Computed values

r2SCAN meta-GGA gives CaMoO₃F₂ (Cc, #9) a formation energy of -3.0 eV per atom.
r2SCAN meta-GGA gives La4Mg2Be3Si5 (Amm2) a density of 4.39 g/cm³, an energy above competing phases of 21 meV/atom, a cohesive energy of 4.43 eV/atom and a states at Fermi level of 0.33 per eV per atom.
r2SCAN meta-GGA gives La4OsI4 (C2/c) a calculated least direct gap of 0.50 eV.
r2SCAN+rVV10 gives CsBi₅S₈ (C2/m, #12) (remark: without LO-TO splitting) a highest zone-center phonon of 295 cm⁻¹.
r2SCAN meta-GGA gives Y₂S₃ (C2/m, #12) a magnetic moment of 0.0 μB per atom.
DFT (PBE) gives YGe2 (P6/mmm) a density of 5.90 g/cm³, an energy above competing phases of 145 meV/atom, a cohesive energy of 4.39 eV/atom and a states at Fermi level of 0.48 per eV per atom.
DFT (PBEsol) predicts that Ba₃TlN (P6₃/mmc, #194) has a magnetic moment of 0.0 μB per atom.
HSE06 hybrid DFT gives hexagonal Y₂O₂S a calculated band gap of 4.1 eV. In experiments on it, the band gap is 4.8 eV.